{"compound": "Sn3S5Se", "space_group": "P3m1", "method": "DFT (LDA)", "average volume per atom [Å^3/atom]": 22.1}
{"compound": "ilmenite-type zinc metagermanate", "system": "pressurized to 1.5 GPa", "method": "DFT-PBEsol", "average volume per atom [Å^3/atom]": 9.8}
{"compound": "CdTiN2", "space_group": "R-3m, no. 166", "system": "biaxially strained by -0.8% in the (0001) plane", "method": "DFT-PBEsol", "average volume per atom [Å^3/atom]": 11.0}
{"compound": "B1 zinc(II) oxide", "system": "biaxially strained by +1.5% in the (001) plane", "method": "DFT-PBE", "average volume per atom [Å^3/atom]": 10.3, "experiment": "unstrained ZnO (P63mc): volume 11.90 Å³/atom (293 K, diffraction)"}
{"compound": "ordered MgS0.5Se0.5", "space_group": "Cm, no. 8", "method": "SevenNet-0 (machine-learned potential)", "average volume per atom [Å^3/atom]": 25.0}
{"compound": "GeSiN2O", "space_group": "Cm", "system": "-1.5% biaxial strain in the (001) plane", "method": "DFT-r2SCAN", "average volume per atom [Å^3/atom]": 12.5}
{"compound": "Ag2Ga", "space_group": "P-62m", "system": "+1% biaxial strain in the (0001) plane", "method": "DFT-PBE", "average volume per atom [Å^3/atom]": 17.5}
{"compound": "Ca2Fe2OS2F2", "space_group": "I4/mmm, no. 139", "method": "DFT-PBEsol", "average volume per atom [Å^3/atom]": 13.9}
{"compound": "SnGeSiS6", "space_group": "Cc, no. 9", "method": "DFT-r2SCAN", "average volume per atom [Å^3/atom]": 24.6}
{"compound": "MnFeC2O6", "space_group": "R-3, no. 148", "system": "biaxially strained by +3% in the (0001) plane", "method": "PET-OMat-S (machine-learned potential)", "average volume per atom [Å^3/atom]": 10.8}
{"compound": "nickel digermanide", "space_group": "Cmce, no. 64", "method": "SevenNet-0 (machine-learned potential)", "average volume per atom [Å^3/atom]": 15.3}
{"compound": "PdCoTe2Se2", "space_group": "P2/m, no. 10", "method": "DFT-PBEsol", "average volume per atom [Å^3/atom]": 20.6}
{"compound": "TiCl3", "space_group": "P-31m", "method": "vdW-DF-C09", "average volume per atom [Å^3/atom]": 21.8, "experiment": "TiCl3 (R-3): volume 24.04 Å³/atom (diffraction)"}
{"compound": "lithium metatitanate", "space_group": "C2/c, no. 15", "method": "DFT (LDA)", "average volume per atom [Å^3/atom]": 8.2}
{"compound": "Na2CdF2Cl2", "space_group": "P4/mmm, no. 123", "method": "DFT (LDA)", "average volume per atom [Å^3/atom]": 22.1}
{"compound": "Ba2SrTi3O9", "space_group": "Amm2, no. 38", "system": "-1.5% uniaxial strain parallel to [100]", "method": "DFT-PBE", "average volume per atom [Å^3/atom]": 13.1}
{"compound": "Hf2ZrSi3N8", "space_group": "P1, no. 1", "method": "DFT-PBEsol", "average volume per atom [Å^3/atom]": 11.6}
{"compound": "B2 CoFe", "space_group": "Pm-3m, no. 221", "method": "DFT-PBE", "average volume per atom [Å^3/atom]": 11.5, "experiment": "volume 11.66 Å³/atom (diffraction)"}
{"compound": "Pb4SSeTe2", "space_group": "Pmm2", "method": "PET-OMat-S (machine-learned potential)", "average volume per atom [Å^3/atom]": 32.1}
{"compound": "NaCl-type lanthanum monosulfide", "method": "DFT-PBE", "average volume per atom [Å^3/atom]": 25.4, "experiment": "volume 24.24 Å³/atom (diffraction)"}
{"compound": "In4GaSb3As2", "space_group": "Imm2, no. 44", "method": "DFT-PBEsol", "average volume per atom [Å^3/atom]": 30.6}
{"compound": "cubic CsSnBr3", "space_group": "Pm-3m", "method": "DFT-PBE", "average volume per atom [Å^3/atom]": 41.3}
{"compound": "MgBe2P2", "space_group": "P-3m1", "system": "-1.6% uniaxial strain along [11-20]", "method": "CHGNet 0.3.0+D3(BJ) (machine-learned potential)", "average volume per atom [Å^3/atom]": 13.7}
{"compound": "Cu4TiS4", "space_group": "I-42m, no. 121", "system": "pressurized to 20 GPa", "method": "DFT (LDA)", "average volume per atom [Å^3/atom]": 14.1}
{"compound": "SrZn2N2", "space_group": "P2/m, no. 10", "system": "+1.6% uniaxial strain parallel to [100]", "method": "optB88-vdW", "average volume per atom [Å^3/atom]": 15.2}
{"compound": "LaOs3Pb2", "space_group": "P6/mmm, no. 191", "system": "pressurized to 3 GPa", "method": "DFT-PBEsol", "average volume per atom [Å^3/atom]": 20.2}
{"compound": "double perovskite LiSr2ReO6", "space_group": "Fm-3m, no. 225", "system": "+1% uniaxial strain parallel to [111]", "method": "DFT-r2SCAN", "average volume per atom [Å^3/atom]": 12.2}
{"compound": "HfZr2TiSi4", "space_group": "Pm", "method": "DFT-PBE", "average volume per atom [Å^3/atom]": 16.9}
{"compound": "Hf2TiNbSi4", "space_group": "Pmmm, no. 47", "method": "MACE-MPA-0 (machine-learned potential)", "average volume per atom [Å^3/atom]": 16.5}
{"compound": "Ti2MoVSi4", "space_group": "Pmm2, no. 25", "system": "biaxially strained by -1.5% in the (010) plane", "method": "DFT-PBE", "average volume per atom [Å^3/atom]": 14.2}
{"compound": "delta-tungsten carbide", "method": "SevenNet-l3i5 (machine-learned potential)", "average volume per atom [Å^3/atom]": 10.6, "experiment": "volume 10.38 Å³/atom (300 K, diffraction)"}
{"compound": "hcp Cu", "space_group": "P63/mmc", "method": "BLYP", "average volume per atom [Å^3/atom]": 12.5, "experiment": "Cu (Fm-3m): volume 11.49 Å³/atom (180 K, diffraction)"}